DFT results

compound & space group & case & functional & remark & result & lab value \\
\hline
Ag2Cu3Al & P2/m & (110) surface, 9.4 Å film & r2SCAN+SOC & - & calculated E_gap 0.00 eV & - \\
hafnium titanium phosphide Hf2Ti2P5 & C2/m, #12 & - & PET-MAD-S 1.6 (machine-learned potential) & - & Hill shear modulus 82.09 GPa; Hill-averaged Young's modulus 196.4 GPa; max. Γ phonon freq. (computed cell) 391.2 1/cm; energy of mixing ΔE_mix (reference states: Ti4P5 and Hf4P5, both in space group I4/m) 5.497 meV atom⁻¹; polycrystalline Poisson's ratio ν (Hill average) 0.197; polycrystalline P-wave velocity 5.897 km/s & - \\
magnesium scandium titanium sulfide Mg2ScTi3S8 & R-3m, #166 & Se_S defect (next to 1 Mg and 3 Ti), 1 of 16 replaced & SevenNet-l3i5 (machine-learned potential) & - & substitutional energy 0.37 eV & - \\
PbAt2 & P63mc, #186 & sheet, 2L & DFT (LDA) & - & orientationally averaged effective hole mass (harmonic average) 1.004 m0 & - \\
Y3PtAu2In3 intermetallic & P-62m, #189 & - & DFT (r2SCAN) & - & density of electronic states g(E) within roughly 0.2 eV on either side of the Fermi level 0.426 states/eV per atom & - \\
SrPdGa4 intermetallic & Cmcm, #63 & - & DFT (r2SCAN) & - & mass density 6.681 g/cm^3; average nearest-neighbor distance 2.676 Å; unit-cell parameter a 4.340 Å; unit-cell parameter b 16.02 Å; c-axis length 6.762 Å; ⟨dNN⟩ for Ga 2.639 Å & - \\
Ta3Mo intermetallic & P4/nmm, #129 & (101) surface plane, 9.4 Å thick film & BEEF-vdW & - & WF 3.95 eV & - \\
Ag2HgSiSe3Te & Cm, #8 & - & hybrid DFT (HSE06) & - & volume per atom 27.4 Å^3/atom & - \\
ordered Ba0.25Sr0.75O & Amm2, #38 & - & DFT (r2SCAN) & doubtful: two programs disagree under PBEsol & formation energy -2.78 eV/atom & - \\
monoclinic ZrO2 & - & Mn_Zr defect, 1 of 8 replaced & HISS & - & calculated maximum bandgap in the neighbourhood of the Fermi energy 3.950 eV; calculated HOMO-LUMO energy gap ΔEHL 3.950 eV; net spin magnetization integrated over the cell 3 μB; highest spin magnetic moment among all atomic sites 2.825 μB & undoped ZrO2 (monoclinic, P21/c): band gap = 5.83 eV (direct) \\
potassium gold mercury sulfide KAuHgS2 & P-1, #2 & Ar_i^{×} defect, 30-site supercell, all Δμ = 0 relative to the elemental phases & DFT (r2SCAN) & doubtful: it includes the strain energy of another functional's geometry & formation enthalpy 1.60 eV & - \\
TiTaB3 & Cmcm & (001) surface, 10.7 Å film & MACE-MPA-0 (machine-learned potential) & - & γ_surf 3.55 J/m^2 & - \\
Ga2Al4As3Sb3 & Pm, #6 & v_Al^{×} defect (site 3 of 4), 24-site supercell, all Δμ = 0 relative to the elemental phases & AM05 & doubtful: it includes the strain energy of another functional's geometry & formation enthalpy 1.81 eV & - \\
ordered Ga0.75Al0.25P0.75Sb0.25 & R3m, #160 & P_Ga^{×} defect (next to 4 P), 32-atom supercell & DFT (r2SCAN) & - & calculated HOMO-LUMO energy gap ΔEHL 0.000 eV & - \\
rubidium rhodium fluoride Rb2RhF6 & P-3m1, #164 & (11-20) surface plane, 8.8 Å thick film & r2SCAN+D3(BJ) & - & net magnetic moment μ 0.11 μB per atom & - \\
ordered CdGe0.5Si0.5P2 & I-4, #82 & Sn_P defect, 1 of 20 replaced & DSH & - & net spin magnetization integrated over the cell 1 μB; highest spin magnetic moment among all atomic sites 0.264 μB & - \\
tin selenide Sn5Se4 & P21/c, #14 & (010) surface plane, 8.5 Å thick film & DFT (r2SCAN) & doubtful: it includes the strain energy of another functional's geometry & γ_surf 0.35 J/m^2 & - \\
strontium lithium aluminum selenide SrLi2AlSe4 & I222, #23 & - & hybrid DFT (HSE06) & - & calculated E_gap 0.00 eV & - \\
titanium ruthenium germanide Ti4Ru5Ge & P4/mmm, #123 & (101) surface plane, 6.0 Å thick film & hybrid DFT (HSE06) & - & density of electronic states g(E) within roughly 0.2 eV on either side of the Fermi level 0.315 states/eV per atom & - \\
Ca2Rh3Zn intermetallic & R-3m, #166 & v_Ca^{×} defect, 24-site supercell, all Δμ = 0 relative to the elemental phases & hybrid DFT (HSE06) & doubtful: it includes the strain energy of another functional's geometry & formation enthalpy 2.65 eV & - \\
SrCaPdGa intermetallic & Amm2, #38 & (010) surface plane, 10.9 Å thick film & hybrid DFT (HSE06) & - & density of electronic states g(E) within roughly 0.2 eV on either side of the Fermi level 0.523 states/eV per atom & - \\
titanium iridium germanide Ti6IrGe2 & P-62m, #189 & v_Ti^{×} defect (13-fold site), 27-site supercell, all Δμ = 0 relative to the elemental phases & DFT (PBEsol) & - & formation enthalpy 3.00 eV & - \\
ordered CuIn0.5Al0.5SSe(100) surface & C2, #5 & 13.8 Å thick film & hybrid DFT (HSE06) & - & γ_surf 0.88 J/m^2 & - \\
lithium strontium iron nitride LiSr2Fe2N3 & C2/c, #15 & Fe_Sr^{×} defect, 32-atom supercell & DFT (r2SCAN) & - & density of electronic states g(E) within roughly 0.4 eV on either side of the Fermi level 0.149 states/eV per atom; near-EF spin polarization -20.84 %; net spin magnetization integrated over the cell 3.979 μB; highest spin magnetic moment among all atomic sites 3.048 μB & - \\
vanadium sulfide V3S2 & - & Ti_V defect (13-fold site) in a sheet, 6.67% Ti substitution & WC & doubtful & WF 4.35 eV & - \\
indium vanadium oxide InVO4 & I41/a, #88 & - & DFT (PBEsol) & - & volume per atom 10.9 Å^3/atom & InVO4 (Cmcm): volume = 13.53 Å³/atom (diffraction) \\
CdSnWO6 & P42nm & neutral Cd vacancy, 36-atom cell & DFT (r2SCAN) & - & calculated maximum bandgap in the neighbourhood of the Fermi energy 1.597 eV; calculated HOMO-LUMO energy gap ΔEHL 0.000 eV & - \\
Mo2RhNi intermetallic & Pmmm, #47 & v_Ni^{×} defect, 32-atom supercell & HSE12 & - & density of electronic states g(E) within roughly 0.4 eV on either side of the Fermi level 0.423 states/eV per atom & - \\
titanium oxide Ti2O3 & Immm, #71 & P_O defect (site 1 of 2), 1 of 27 replaced & DFT (PBEsol) & - & substitutional energy 5.88 eV & - \\
TaMoS3Te & P2/m, #10 & sheet, 3L & MS0 & - & calculated E_gap 0.00 eV & - \\
cobalt palladium nickel silicide CoPdNiSi6 & P3m1, #156 & - & hybrid DFT (HSE06) & doubtful & density of electronic states g(E) within roughly 0.4 eV on either side of the Fermi level 0.151 states/eV per atom & - \\
TaSn2S3Se3 & P3m1, #156 & S_Se^{×} defect (site 1 of 3), 36-atom supercell & rMS-RPBEl & - & density of electronic states g(E) within roughly 0.4 eV on either side of the Fermi level 0.226 states/eV per atom & - \\